DFT-PBE predicts that hexagonal MgZnSe$_2$ [P6$_3$mc, #186] has an atomic volume of 25.9 Å³/atom.
vdW-DF predicts that rhombohedral ZnSiN$_2$ [R3m, #160] (ε$_{biax}$ = -0.75% in the (0001) plane) has an atomic volume of 11.0 Å³/atom.
DFT-r2SCAN gives HfTaTi2N4 [I-4m2] an atomic volume of 10.4 Å³/atom.
Experiment gives Ba2SnO4 (I4/mmm) at ambient pressure a volume of 16.17 Å³/atom (diffraction). DFT-PBEsol predicts that Ruddlesden-Popper Ba$_2$SnO$_4$ [I4/mmm, #139] (at 4.5 GPa) has an atomic volume of 15.6 Å³/atom.
DFT-PBEsol gives hexagonal LaCl3 [P63/m] an atomic volume of 25.7 Å³/atom.
Measurements on unstrained C (Fd-3m) find a volume of 5.67 Å³/atom (303 K, diffraction). PET-OMat-S (machine-learned potential) predicts that cubic diamond (C) (under uniaxial strain of +0.8% in the [001] direction) has an atomic volume of 5.7 Å³/atom.
PET-OMAD-S (machine-learned potential) predicts that rhombohedral Hg$_2$STe [R3m, #160] has an atomic volume of 29.9 Å³/atom.
MACE-MPA-0 (machine-learned potential) gives Ti2IrAl [P4/mmm] (remark: doubtful: it relaxed to a cell whose proportions differ from the given one's by over 8%) an atomic volume of 15.4 Å³/atom.
When unstrained PbS (Fm-3m) is measured, the volume is 26.15 Å³/atom (diffraction). DFT-r2SCAN predicts that galena (PbS) [Fm-3m] (+2% biaxial strain in the (001) plane) has an atomic volume of 27.6 Å³/atom.
DFT-PBEsol predicts that tetragonal CoRuAl$_2$ [P4/mmm, #123] has an atomic volume of 12.3 Å³/atom.
In experiments on InN (P63mc), the volume is 15.39 Å³/atom (diffraction). DFT-PBEsol gives orthorhombic InN [Cmc2$_1$, #36] an atomic volume of 15.5 Å³/atom.
In the lab, CaTe (Fm-3m) shows a volume of 31.93 Å³/atom (diffraction). DFT-PBEsol predicts that rock-salt CaTe has an atomic volume of 31.1 Å³/atom.
In experiments on CaMg2Bi2 (P-3m1) at ambient pressure, the volume is 29.76 Å³/atom (diffraction). PET-OMAD-S (machine-learned potential) predicts that trigonal CaMg$_2$Bi$_2$ [P-3m1, #164] (at 1 GPa) has an atomic volume of 28.7 Å³/atom.
Experiment gives unstrained K2Te (Fm-3m) a volume of 45.15 Å³/atom (diffraction). PET-MAD-S 1.6 (machine-learned potential) predicts that K2Te [Fm-3m] (-2% biaxial strain in the (001) plane) has an atomic volume of 44.0 Å³/atom.
In the lab, Au (Fm-3m) at ambient pressure shows a volume of 16.96 Å³/atom (diffraction). DFT-PBE predicts that Au (at 3 GPa) has an atomic volume of 17.5 Å³/atom.
In experiments on Rb2S (Fm-3m) at ambient pressure, the volume is 37.31 Å³/atom (diffraction). PET-MAD-S 1.6+D3(BJ) (machine-learned potential) gives cubic Rb$_2$S (at 6 GPa) an atomic volume of 31.0 Å³/atom.
DFT-PBEsol predicts that trigonal InAuAgSn [P3m1, #156] has an atomic volume of 22.1 Å³/atom.
PET-OMat-S (machine-learned potential) gives cubic ZnIn$_2$ [Fm-3m, #225] an atomic volume of 24.7 Å³/atom.
As measured, unstrained Na3OCl (Pm-3m) has a volume of 18.18 Å³/atom (diffraction). optB86b-vdW gives cubic antiperovskite Na$_3$OCl (ε$_{biax}$ = +0.5% in the (001) plane) an atomic volume of 18.2 Å³/atom.
CHGNet 0.3.0 (machine-learned potential) predicts that tetragonal LaCo$_2$B$_2$ [I4/mmm, #139] has an atomic volume of 13.0 Å³/atom.
MACE-MPA-0 (machine-learned potential) gives trigonal AlBAs$_2$ [P3m1, #156] an atomic volume of 18.8 Å³/atom.
As measured, Pt3Sn (Pm-3m) has a volume of 16.00 Å³/atom (diffraction). DFT (LDA) gives Cu3Au-type Pt$_3$Sn an atomic volume of 15.7 Å³/atom.
As measured, unstrained Be (P63/mmc) has a volume of 8.11 Å³/atom (diffraction). DFT-PBEsol gives hexagonal Be [P6$_3$/mmc, #194] (ε$_{biax}$ = -1.5% in the (10-10) plane) an atomic volume of 7.6 Å³/atom.
Experiment gives ZrN (Fm-3m) at ambient pressure a volume of 11.99 Å³/atom (diffraction). DFT-r2SCAN gives rock-salt ZrN [Fm-3m] (at 2.5 GPa) an atomic volume of 11.9 Å³/atom.
Experimentally, unstrained PtS (P42/mmc) has a volume of 18.36 Å³/atom (diffraction). SevenNet-0 (machine-learned potential) gives cooperite (PtS) (under uniaxial strain of -0.5% in the [001] direction) an atomic volume of 19.2 Å³/atom.
Measurements on LiI (Fm-3m) find a volume of 27.00 Å³/atom (diffraction). PET-OMat-S (machine-learned potential) gives hexagonal LiI an atomic volume of 33.4 Å³/atom.
In experiments on BP (F-43m), the volume is 11.68 Å³/atom (diffraction). PET-MAD-S 1.6 (machine-learned potential) predicts that c-BP has an atomic volume of 11.7 Å³/atom.
optB88-vdW gives trigonal NbRu$_3$Al$_2$ [P-3m1, #164] an atomic volume of 14.6 Å³/atom.
Experiment gives InTe (Fm-3m) at ambient pressure a volume of 29.22 Å³/atom (diffraction). PW91 predicts that NaCl-type InTe (at 4 GPa) has an atomic volume of 28.5 Å³/atom.
Experimentally, LiCoO2 (R-3m) at ambient pressure has a volume of 8.04 Å³/atom (298 K, diffraction). DFT-PBEsol predicts that layered LiCoO2 [R-3m] (at 6 GPa) has an atomic volume of 7.6 Å³/atom.
In experiments on ScPd2Sn (Fm-3m), the volume is 17.19 Å³/atom (diffraction). vdW-DF2 gives Heusler ScPd$_2$Sn an atomic volume of 19.7 Å³/atom.
PET-OMAD-S (machine-learned potential) gives orthorhombic Sr$_3$CaZn$_2$N$_4$ [Amm2, #38] an atomic volume of 17.9 Å³/atom.